Simulation summary

Q: What does GGA-PBE give for rhombohedral MgGeO3 in R-3 (lattice parameters set to MgTiO3 values)?
A: The average nearest-neighbor distance ⟨d_NN⟩ is 1.951 Å and the average Ge-site bond length (3 nearest neighbors) is 1.920 Å.

Task: estimate the LDA result for monoclinic Si4N4SO in Cm.
Answer: calculated minimum direct band gap 4.733 eV

Q: What does GGA-PBE give for cubic TaRu2Ag in Fm-3m (5 GPa)?
A: The average volume per atom is 15.4 Å³ per atom.

Q: What does PET-OMAD-S (machine-learned potential) give for monoclinic ordered Sn0.2Ge0.8Se0.2Te0.8 in Cm?
A: The average volume per atom is 26.2 Å³ per atom.

Task: estimate the GGA-PBEsol result for rhombohedral MgCoO2 in R-3m (8 GPa).
Answer: DOS(E_F) 0.622 states/eV per atom, mean Fermi velocity ⟨v_F⟩ 1.550 10⁵ m/s, spin polarisation near the Fermi level -100 % and largest local magnetic moment (spin contribution) 2.491 μB

Q: What does GFN1-xTB (tight binding) give for orthorhombic Ga2AlPAs2 in Imm2 (uniaxial [001] strain of -1.2%)?
A: The average volume per atom is 22.6 Å³ per atom.

Q: What does WC give for tetragonal ordered InP0.8As0.2 in I-4?
A: The harmonic mean of the directional hole effective masses is 0.073 m0.

Q: What does vdW-DF-C09 give for RbAlPBr in Cc (+1.5% biaxial strain in the (100) plane, other dimensions held)?
A: The calculated band gap is 1.99 eV.

Task: estimate the GGA-PBEsol result for tetragonal Ca2TiGeN4 in I-4 (-1% equibiaxial strain in (001)).
Answer: unit cell dimension a 5.320 Å, unit cell dimension c 7.766 Å, crystal density 3.879 g cm⁻³, average nearest-neighbor distance ⟨d_NN⟩ 2.006 Å, shortest Ti–X distance (X in the first shell) 1.913 Å and largest Ti–ligand distance in the first coordination shell 1.913 Å

Q: What does GGA-PBEsol give for trigonal ordered NbSSe0.5Te0.5 in P3m1 (ordered P3m1 structure with 27% unlike-atom pairs) (remark: doubtful: it includes the strain energy of another functional's geometry)?
A: The ΔE_f is -0.89 eV per atom.

Q: What does GGA-PBE give for cubic NbC (remark: doubtful: differences from other cells or methods may come from unequal k-meshes, smearings or other settings)?
A: The ΔE_f is -0.59 eV per atom.
Experimentally, it has a formation enthalpy of -141 kJ/mol, or -0.7307 eV/atom.

Task: estimate the GGA-PBE result for a 2D sheet of GeBiSbTe4 (+2% in-plane biaxial strain) (remark: without LO-TO splitting).
Answer: ω_max(Γ) 167 cm-1

Q: What does GGA-PBE give for Zn2InAl3O8 in Cm (+2% uniaxial strain along [100], other dimensions held) (remark: doubtful)?
A: The harmonic mean of the directional hole effective masses is 1.972 m0.

Task: estimate the r²SCAN result for CsCl-type RuAl (uniaxial [001] strain of +2.4%).
Answer: density of states within about 0.2 eV of the Fermi energy 0.775 states/eV per atom and mean Fermi velocity ⟨v_F⟩ 5.634 10⁵ m/s

Task: estimate the revPBE result for trigonal BaSi2.
Answer: density of states within about 0.2 eV of the Fermi energy 0.323 states/eV per atom and mean Fermi velocity ⟨v_F⟩ 5.423 10⁵ m/s

Task: estimate the GGA-PBE result for BaSrHfTiO6 in Pmmm (+0.5% biaxial strain in the (001) plane).
Answer: average volume per atom 13.8 Å³ per atom

Task: estimate the GGA-PBE result for a sheet of HfZr2S6 (+0.75% uniaxial strain in its plane, at right angles to a shortest lattice vector).
Answer: electron affinity (EA) 5.32 eV

Task: estimate the GGA-PBEsol result for orthorhombic LiAuCu in Imma.
Answer: density of states within about 0.2 eV of the Fermi energy 0.300 states/eV per atom

Q: What does SevenNet-l3i5 (machine-learned potential) give for tetragonal CoCuIn2 in P4/mmm (remark: not the ground state; doubtful: it relaxed to a cell whose proportions differ from the given one's by over 8%)?
A: The ΔE_f is 0.12 eV per atom.

Task: estimate the GGA-PBE result for Cu2InGaO4 in Pmma (+4.5% uniaxial strain along [001]) (remark: doubtful: the gap is so narrow that the bands may be inverted).
Answer: electron effective mass 0.46 m0

Task: estimate the PET-OMAD-S (machine-learned potential) result for WMoN2 in Pmm2 (-1% biaxial strain in the (010) plane).
Answer: average volume per atom 9.9 Å³ per atom

Task: estimate the GFN1-xTB (tight binding) result for monoclinic Ge4Si5C5 in Cm (uniaxial [100] strain of -1.2%).
Answer: density of states within about 0.4 eV of the Fermi energy 0.136 states/eV per atom, E_strain 5.728 meV/atom and uniaxial stress (tension positive) -0.512 GPa

Task: estimate the r²SCAN result for tetragonal Pb3HgSnS5 in I4mm (remark: doubtful: it includes the strain energy of another functional's geometry).
Answer: ΔE_f -0.48 eV per atom

Q: What does MACE-MPA-0+D3(BJ) (machine-learned potential) give for monoclinic Sc2In2AlGaN6 in Pm?
A: The ΔE_f is -0.88 eV per atom.

Task: estimate the MACE-MPA-0+D3(BJ) (machine-learned potential) result for In2GaAlO6 in R3.
Answer: average volume per atom 10.8 Å³ per atom

Q: What does GGA-PBEsol give for monoclinic ordered Sn0.2Si0.8 in Cm (-2.4% equibiaxial strain in (001))?
A: The unit cell dimension a is 6.744 Å, the cell length b is 3.903 Å, the unit cell dimension c is 16.73 Å, the crystal density is 3.515 g cm⁻³, the average nearest-neighbor distance ⟨d_NN⟩ is 2.378 Å and the shortest Sn–X distance (X in the first shell) is 2.493 Å.

Task: estimate the GGA-PBE result for B1 BaS (remark: without LO-TO splitting).
Answer: ω_max(Γ) 137 cm-1
Experimentally, BaS (Fm-3m) has a highest zone-centre phonon of 150 cm⁻¹ (infrared reflection TO mode).

Task: estimate the AM05 result for trigonal ordered Mg0.25Zn0.75Se0.5Te0.5 in P3m1.
Answer: harmonic mean of the directional hole effective masses 0.328 m0

Q: What does GGA-PBEsol give for tetragonal SrCaPBr in P4/mmm?
A: The average volume per atom is 27.5 Å³ per atom.

Task: estimate the LDA result for Al2CS in P3m1.
Answer: lowest optical phonon frequency at Γ (imaginary shown as negative) 145.8 cm-1, mean electronic dielectric constant ε_∞ 7.198, directionally averaged long-wavelength refractive index 2.683 and refractive index difference n_e − n_o 0.203

Task: estimate the GGA-PBEsol result for monoclinic In3Ga2AlP6 in Cm.
Answer: harmonic mean of the directional hole effective masses 0.196 m0

Task: estimate the LDA result for Ge2Ga2S5 in P-3m1.
Answer: average volume per atom 18.2 Å³ per atom